A sheet of WSe2 (-0.5% biaxial strain in its plane) was studied in r²SCAN, where its ionization potential equals 5.32 eV.
Within GGA-PBEsol, Mg2Zn3S4Se (R3m) is found to have a static εr of 8.4.
Pt2NiCu3 (P-3m1) was studied in revTPSS, where its net magnetic moment μ equals 0.16 Bohr magnetons per atom.
Within GGA-PBEsol, TaW2Mo3N6 (P3m1) is found to have a unit-cell edge length a of 2.954 angstrom, a c-axis length of 18.71 angstrom, a density ρ of 10.81 g/cc, a mean nearest-neighbor separation of 1.970 angstrom, a shortest Mo nearest-neighbour distance of 1.949 angstrom and a longest Mo bond length in the first coordination shell of 2.047 angstrom.
Within r2SCAN+rVV10, GeBiSbTe4 (R3m) (-1.5% biaxial strain in the (0001) plane, other dimensions held) is found to have a calculated band gap of 0.19 eV. Experimentally, unstrained GeBiSbTe4 (trigonal, R-3m) has a band gap of 0.2 eV.
InTe (Fm-3m) (at 0.5 GPa) was studied in r²SCAN, where its average volume per atom equals 29.9 Å3/atom. In experiments on InTe (Fm-3m) at ambient pressure, the volume is 29.22 Å³/atom (diffraction).
Within WC, BaSrFeBiO6 (F-43m) (remark: doubtful: it includes the strain energy of another functional's geometry) is found to have a formation energy from the elements of -2.02 eV per atom.
BeZnSeTe (P3m1) was studied in MACE-MPA-0 (machine-learned potential), where its formation energy from the elements equals -0.48 eV per atom.
Within revPBE, Au3CuSn4 (Pmma) (+2% uniaxial strain along [001]) is found to have a calculated band gap of 0.00 eV.
AlBPSb (R3m) was studied in rev-vdW-DF2, where its unit-cell edge length a equals 3.161 angstrom, its c-axis length equals 25.81 angstrom, its density ρ equals 4.251 g/cc and its mean nearest-neighbor separation equals 2.171 angstrom.
ordered Sn0.375Si0.625 (P-43m) was studied in GGA-PBE (remark: without LO-TO splitting), where its ω_max(Γ) equals 411 cm⁻¹.
β-Si3N4 (-1% uniaxial strain along [1-100]) was studied in r²SCAN (remark: without LO-TO splitting), where its ω_max(Γ) equals 1074 cm⁻¹. As measured, unstrained Si3N4 (P63/m) has a highest zone-centre phonon of 1047 cm⁻¹ (Raman).
Within LDA, a sheet of NiSe (+1% biaxial strain in its plane) is found to have a DOS near EF (about ±0.2 eV) of 1.782 states/eV per atom, an E_strain of 1.574 meV per atom and a mean in-plane 2D stress (positive = tensile) of 0.334 N/m.
Within GGA-PBEsol, Ba2NbSnO6 (P4/mmm) (-1.5% biaxial strain in the (001) plane) is found to have a unit-cell edge length a of 4.086 angstrom, a density ρ of 6.924 g/cc, a mean nearest-neighbor separation of 2.203 angstrom and a shortest O nearest-neighbour distance of 2.012 angstrom.
Within GLLB-SC, YGa2Al3N6 (P3m1) is found to have a hole effective mass mh* harmonically averaged over directions of 1.266 m₀.
Within r²SCAN, RuPt (R-3m) (-0.5% biaxial strain in the (0001) plane) is found to have a strain perpendicular to the (0001) plane of 0.337 %.
LuYAl2O6 (P4/mmm) (at 8 GPa) was studied in GGA-PBEsol, where its unit-cell edge length a equals 3.616 angstrom, its c-axis length equals 7.232 angstrom, its density ρ equals 7.266 g/cc, its mean nearest-neighbor separation equals 1.954 angstrom, its shortest O nearest-neighbour distance equals 1.796 angstrom and its longest O bond length in the first coordination shell equals 1.820 angstrom.
Within GGA-PBEsol, PdPtSn8 (C222) (+3% uniaxial strain along [100]) is found to have a uniaxial stress (+ tensile, − compressive) of 2.661 GPa.
rock-salt ZnS (Fm-3m) was studied in revPBE, where its bulk modulus K equals 87 GPa. As measured, it has a bulk modulus of 85 GPa (high-pressure phase, powder, isothermal, extrapolated to zero pressure, derivative assumed 4, static compression).
Within LDA, PbZnS2 (P3m1) is found to have a calculated Eg (direct) of 1.326 eV.
Within PET-OMat-S (machine-learned potential), Sn2PbSi (R3m) is found to have a VRH shear modulus G of 20.31 GPa, a VRH-averaged elastic modulus E of 51.55 GPa, a stiffness matrix element C11 of 68.61 GPa, a stiffness matrix element C12 of 24.30 GPa, a stiffness matrix element C13 of 18.68 GPa and a stiffness matrix element C33 of 74.32 GPa.
SbFeO3 (R3c) was studied in HSE (remark: not the ground state), where its net magnetic moment μ equals 1.00 Bohr magnetons per atom.
Within SCAN, MnFe2 (C2/m) is found to have a DOS near EF (about ±0.4 eV) of 0.776 states/eV per atom and a maximum local spin moment of 2.269 μ_B.
Within LDA, HfSnS4 (P-3m1) is found to have an average volume per atom of 21.2 Å3/atom.